HfZrN2 (space group #187), neutral N monovacancy, 36 atoms/cell by PBEsol => density of states within about 0.4 eV of the Fermi energy 0.275 states/eV per atom
Fe3Ni2 (space group #139), (110) slab, t_film = 3.5 Å by PBE => workfunction 4.5 eV
CuPt-type PtAg, Li substituting for Ag, 25% Li substitution by vdW-DF2 => density of states within about 0.4 eV of the Fermi energy 0.411 states/eV per atom
wurtzite indium(III) nitride, (10-10) slab, t_film = 6.1 Å by HSE06 => computed Eg^dir 1.336 eV; vs observed: bulk InN (P63mc): band gap 0.7 eV (300 K, direct)
W2S3Se (space group #8), atomically thin sheet, 3-layer-thick film by PBEsol (remark: doubtful) => electron affinity 4.7 eV
SrCaAu4O8 (space group #82) by PBEsol => mean atomic volume 13 Å3/atom
NbWS4 (space group Cm), sheet, 2 layers by RPBE => workfunction 5.9 eV
Heusler TiFe2Sn, Co substituting for Fe, 12.5% Co substitution by PBEsol (remark: doubtful: the average over energy may be far from the value at the Fermi level itself, and can even change the other way) => spin polarisation near the Fermi level 11.50 %
TaNbP2 (space group #7) by r²SCAN+rVV10 (remark: doubtful: it includes the strain energy of another functional's geometry) => enthalpy of formation -1.1 eV atom⁻¹
wurtzite indium(III) arsenide, (10-10) slab, t_film = 15.1 Å by HSE06 => electron affinity 4.3 eV; vs observed: InAs (F-43m): electron affinity 4.9 eV
MnP (space group Pnma) by LDA => a-axis length 5.221 Å, b 2.888 Å, cell length c 5.786 Å, density 6.541 g/cm³, mean nearest-neighbor separation 2.225 Å, shortest interatomic contact 2.225 Å; vs observed: a = 5.251, b = 3.167, c = 5.91 Å (single crystal, 298 K, single-crystal X-ray diffraction, on the paper's own axes), density 5.776 g/cm³ (X-ray)
hafnium metal (Hf) (space group #225), (110) slab, t_film = 18.7 Å by rSCAN (remark: doubtful: it includes the strain energy of another functional's geometry) => specific surface energy 1.8 J/m^2
Pb2BrI3 (space group #156), neutral Br on the Pb site (next to 3 Br and 3 I), 24 atoms/cell by vdW-DF-cx (remark: doubtful: the moment doesn't fit the electron count, so bands are partly filled on this k-mesh) => net spin magnetization integrated over the cell 0.809 μ_B, maximum site-projected spin moment 0.185 μ_B
Co3Si2 (space group #187), (11-20) slab, t_film = 5.6 Å by LDA (remark: doubtful: it includes the strain energy of another functional's geometry) => specific surface energy 2.3 J/m^2
Ge3Si5 (space group #38), neutral Ge monovacancy (site 1 of 2), 32-site supercell, μ_Ge at the Ge-rich limit by optB88-vdW (remark: doubtful: it includes the strain energy of another functional's geometry) => E_f 2.8 eV
SrCa2F6 (space group P-3m1), (10-10) surface, 13.6 Å film by PET-MAD-S 1.6 (machine-learned potential) => specific surface energy 0.8 J/m^2
WMoN2 (space group #156), neutral W monovacancy (site 1 of 2), 32 atoms/cell by r²SCAN => density of states within about 0.4 eV of the Fermi energy 0.338 states/eV per atom
Na2Ga2SiGe3O12 (space group P1) by PBEsol => mean atomic volume 11 Å3/atom
SnO2 (space group I4/m), neutral O vacancy (site 2 of 2), 36-atom cell by PBE0@PBE (remark: doubtful) => computed maximum gap around the Fermi energy 2.239 eV; vs observed: undoped SnO2 (rutile, P42/mnm): band gap 3.8 eV (powder, UV-vis-NIR diffuse reflectance)
InGa5Te6 (space group Cm), sheet, 2 layers by LDA => electron affinity 3.8 eV
Li2Mg (space group #63), (100) slab, t_film = 4.9 Å by r²SCAN+D3(BJ) => specific surface energy 0.6 J/m^2
CuSi2P3 (space group #156), (11-20) slab, t_film = 7.5 Å by PBE => density of states within about 0.2 eV of the Fermi energy 0.492 states/eV per atom
CdGa4As4Se (space group Cm), Ge substituting for Ga (site 2 of 4), 1 in 12 by SCAN (remark: doubtful: it includes the strain energy of another functional's geometry) => ΔE_sub 1.2 eV
TiTa3NbC5 (space group #160), Pb substituting for Ta (site 3 of 3), 16.7% Pb substitution by PW91 => density of states within about 0.4 eV of the Fermi energy 0.274 states/eV per atom
NbSiAs (space group P4/nmm), (100) surface, 3.5 Å film by PBEsol => computed band-gap energy 0.0 eV; vs observed: bulk NbSiAs (P4/nmm): band gap 0 eV (a metal, no gap)
Sc2TiSiO7 (space group #8), (010) slab, t_film = 4.3 Å by WC => ionization potential 5.3 eV
Nb3Cl8 (space group P-3m1), neutral Cl vacancy (site 4 of 4), 44-atom cell, Cl-rich by PBE+D3(BJ) => E_f 4.2 eV
rock-salt NaCl, (110) slab, t_film = 12.1 Å by PET-MAD-S 1.6 (machine-learned potential) => specific surface energy 0.4 J/m^2; vs observed: NaCl (Fm-3m): surface energy 0.3 J/m² (in air, splitting)
TaNbN2 (space group #187) by LDA => mean atomic volume 10 Å3/atom
Sn3Si5 (space group #146) by PBE => mean atomic volume 23 Å3/atom
rock-salt potassium fluoride by r²SCAN => mean atomic volume 19 Å3/atom; vs observed: volume 19.11 Å³/atom (diffraction)
HfVSe4 (space group P2/m) by PBEsol => magnetic moment per atom 0.2 μB/atom